First-principles data

At the AM05 level, a Cd substitutional on Ga in Sc₃NiGa₂Al₃ (P31m) (1 out of 6) shows a DOS within ~0.4 eV of E_F of 0.382 states/eV per atom.
At the r²SCAN level, RuPd₃Si₂Ge₂ (Pm) shows a DOS within ~0.4 eV of E_F of 0.286 states/eV per atom and an energy of mixing ΔE_mix (reference states: RuPd₃Ge₄ and RuPd₃Si₄, both in space group Pm) of 23.23 meV/atom.
At the r2SCAN+SOC level, a Mo substitutional on Rh in L12 TiRh₃ (1 out of 24) shows an energy of substitution of 0.94 eV.
According to AM05, HfNb₂Sb (Cmcm) (remark: doubtful: it includes the strain energy of another functional's geometry) has a ΔE_f of -0.29 eV per atom.
At the MACE-MPA-0 (machine-learned potential) level, the (11-20) facet of SrLaCu₂Sb₂ (P-3m1) (6.6 Å thick film) shows a surface energy per unit area of 0.81 J/m².
According to r2SCAN+rVV10, WSnS₄ (P1) has an incompressibility of 40 GPa.
At the HSE level, the (110) surface of NbW4 (C2/m) (4.2 Å film) shows a calculated energy band gap of 0.00 eV.
At the HISS level, the (010) facet of ZrAuAl₂ (Cmcm) (15.3 Å thick film) shows a calculated energy band gap of 0.00 eV.
According to PET-OMat-S (machine-learned potential), Ba2PtSi (Amm2) has a VRH shear modulus G of 10.30 GPa, an E_Hill of 28.33 GPa, a Poisson's ratio (Hill) of 0.375, a speed of sound (longitudinal, polycrystalline) of 2.815 km s⁻¹, a transverse sound velocity v_t of the polycrystalline aggregate of 1.260 km s⁻¹ and a θ_D from the mean sound velocity of 133.5 K.
At the r2SCAN+rVV10 level, a neutral missing Nb atom in Nb₂GaC (R-3m) (28-atom simulation cell) shows a DOS within ~0.4 eV of E_F of 0.393 states/eV per atom.
At the mBEEF level, In₄GaTe₃Se₂ (R3m) (remark: doubtful) shows a DOS within ~0.2 eV of E_F of 0.370 states/eV per atom.
At the GGA-PBEsol level, Zr substituting for Mn in D019 Mn3Ga (P63/mmc) (1 in 18) (remark: not the ground state) shows an energy of substitution of 0.04 eV.
At the r²SCAN level, an Al substitutional on Ge (next to 1 Ge and 3 Sn) in Sn₅Ge₄Si₃ (P3m1) (1 out of 12) shows a unit-cell parameter a of 4.206 Å, a length of lattice vector c of 21.10 Å, a ⟨d⟩ from the doped site to its 4 NNs of 2.584 Å and a volume change per atom of -0.214 %.
At the r²SCAN level, a neutral missing Mn atom (next to 4 Fe and 4 Mn) in Mn₂FeSi (I4/mmm) (32-atom simulation cell) shows a DOS within ~0.4 eV of E_F of 0.748 states/eV per atom, a spin polarization P close to the Fermi level of -14.76 %, a net μ_spin per cell of 59.58 μ_B and a largest on-site spin moment of 3.352 μ_B.
Measurements on bulk Cu2CdGeS4 (orthorhombic wurtzite-like, Pmn21) find a band gap of 2.05 eV (quoted from earlier experiment). According to DFT-LDA, the (100) facet of stannite Cu₂CdGeS₄ (8.2 Å thick film) has a calculated direct band gap of 0.668 eV.
According to PET-MAD-S 1.6 (machine-learned potential), BaSrTe₂ (R3m) has a ΔE_f of -2.06 eV per atom.
At the HSE level, MgZnSn3O8 (Cm) shows a unit-cell parameter a of 9.990 Å, a cell length b of 6.122 Å and a length of lattice vector c of 5.363 Å.
According to r²SCAN, InGaAl₂N₄ (Amm2) has a calculated largest energy gap near the Fermi level of 2.117 eV and a calculated occupied-unoccupied gap of 2.117 eV.
According to GGA-PBEsol, RbCdSbCl₆ (P312) has an incompressibility of 14 GPa.
According to r²SCAN, the neutral H interstitial in CaMgIn (I4/mmm) (30-atom simulation cell) has a DOS within ~0.4 eV of E_F of 0.580 states/eV per atom.
According to r²SCAN, a neutral Cr-on-Fe antisite in CrFe2Pt9 (P4/mmm) (48-atom cell) (remark: not the ground state) has a DOS within ~0.4 eV of E_F of 0.854 states/eV per atom, a spin polarization P close to the Fermi level of 18.50 %, a net μ_spin per cell of 50.98 μ_B and a largest on-site spin moment of 3.616 μ_B.
According to r²SCAN, neutral antisite Al on the Nb sublattice in TiAlNb₂C₄ (P-1) (32-atom simulation cell) has a DOS within ~0.4 eV of E_F of 0.184 states/eV per atom.
At the HSE level, the (11-20) facet of MgHgS₂ (R-3m) (7.9 Å thick film) shows a calculated direct band gap of 3.532 eV.
According to HSE, the (100) facet of Zr₄PtCu (I422) (6.6 Å thick film) has a calculated energy band gap of 0.00 eV.